How well do first-principles methods describe C2H8ONI (P-1)?

### Volume
| source | value | notes |
|---|---|---|
| r2SCAN+rVV10 | 10.24 Å³/atom | calculated |
| measured | 10.55 Å³/atom | 150 K, diffraction |